Computed values

1T-HfSe2 (P-3m1), -0.5% uniaxial strain along [11-20] | rev-vdW-DF2 | atomic volume: 24.7 Å³/atom
InGa2BP3Sb (Amm2) | DFT-PBEsol | atomic volume: 20.8 Å³/atom
Hg3STe2 (Cmc21) | PET-MAD-S 1.6 (machine-learned potential) | isotropic shear modulus μ (Hill approximation): 13.48 GPa | aggregate Young's modulus Y (VRH): 36.65 GPa | max. Γ phonon freq. (computed cell): 254.1 cm-1 | Voigt-Reuss-Hill Poisson ratio ν_VRH: 0.359 | aggregate compressional wave velocity VP: 2.829 km/s | transverse sound velocity vt of the polycrystalline aggregate: 1.326 km/s
AuCl (I41/amd) | DFT-PBEsol | incompressibility: 18 GPa
ScBiSe2Cl2 (Cm) | r2SCAN+D3(BJ)-ATM | harmonic mean of the directional hole effective masses: 3.148 m_0 | energy relative to the composition-weighted average of BiSeCl and ScSeCl in their P63mc forms: -25.49 meV per atom
scheelite CaWO4 | DFT-PBEsol (remark: without LO-TO splitting) | highest phonon wavenumber at q = 0 (without LO–TO splitting): 906 cm-1 [experimental value: highest zone-centre phonon 912 cm⁻¹ (scheelite, single crystal, Raman, Ag mode)]
orthorhombic CuGeO3, +1% biaxial strain in the (001) plane | HSE06+D3(BJ) (remark: not the ground state; without LO-TO splitting) | highest phonon wavenumber at q = 0 (without LO–TO splitting): 901 cm-1 [experimental value: unstrained CuGeO3 (orthorhombic, Pmma): highest zone-centre phonon 880 cm⁻¹ (powder, 300 K, FT-Raman spectroscopy)]
ordered CdS0.2Se0.8 (I-4m2) | DFT (LDA) | atomic volume: 26.9 Å³/atom
chalcopyrite CuBS2, -1% uniaxial strain along [110] | DFT (r2SCAN) (remark: without LO-TO splitting) | highest phonon wavenumber at q = 0 (without LO–TO splitting): 660 cm-1
Zr2VC (P-6m2), on the lattice of Zr2TiC | DFT (LDA) | N(E) within ~0.2 eV of EF: 1.288 states/eV per atom
Mg3AuGa3Ge2 (P-62m) | rVV10 | atomic volume: 19.7 Å³/atom
ordered Si2.5Ge1.5C (R3m), at 8 GPa | optPBE-vdW | atomic volume: 15.8 Å³/atom
Ca3PbS4 (P4/mmm) | PET-OMAD-S (machine-learned potential) | atomic volume: 23.3 Å³/atom
LiLuC2O6 (R-3) | DFT (LDA) (remark: doubtful: it includes the strain energy of another functional's geometry) | enthalpy of formation: -2.39 eV/atom
Hf2TaNb5S12 (P1) | DFT-PBEsol | atomic volume: 20.3 Å³/atom
CuGe2Sb3 (Imm2) | DFT (r2SCAN) | atomic volume: 27.7 Å³/atom
CdIn2SnAs4 (I-42m) | vdW-DF3-opt2 | enthalpy of formation: -0.17 eV/atom
Cd4SnSe5 (I4/mmm) | hybrid DFT (HSE06) | enthalpy of formation: -0.56 eV/atom
LaAuGa2 (R-3m), -1.5% biaxial strain in the (0001) plane | hybrid DFT (HSE06) | calculated bandgap energy: 0.00 eV
MoPt2 (I4/mmm) | SCAN | atomic volume: 15.1 Å³/atom [experimental value: MoPt2 (Immm): volume 14.77 Å³/atom (diffraction)]
In2Ga3P3As2 (R3m), +1.5% biaxial strain in the (11-20) plane | HSE03 | calculated bandgap energy: 0.50 eV
ZnPdPtSi2 (C2) | r2SCAN-L | N(E) within ~0.4 eV of EF: 0.305 states/eV per atom | energy relative to the composition-weighted average of ZnPt2Si2 and ZnPd2Si2 in their C2/m forms: -5.772 meV per atom
Ti2Ir (I4/mcm) | hybrid DFT (HSE06) | N(E) within ~0.2 eV of EF: 0.732 states/eV per atom
Au2Pd (I4/mmm) | DFT (r2SCAN) | bulk resistivity × MFP, basal plane: 12.39 10⁻¹⁶ Ω m² | bulk resistivity × MFP, c direction: 10.19 10⁻¹⁶ Ω m²